Computed values

Formula  Symmetry  System  Theory  Calculated electronic band gap [eV]  lab value
LaAuGe  P-6m2  (11-20) surface, 6.6 Å film  PBEsol  0.00  -
Hf5CN4  No. 12  (100)-oriented surface, slab thickness = 4.6 Å  HSEsol  0.00  -
Cs2SnBr4I2  No. 139  (100)-oriented surface, slab thickness = 11.9 Å  HISS  2.55  Cs2SnBr4I2 (alloy, Fm-3m): optical gap = 1.63 eV (film, UV-vis-NIR absorption edge)
Sc3RhNi2Ge3  Amm2  -  LAK  0.00  -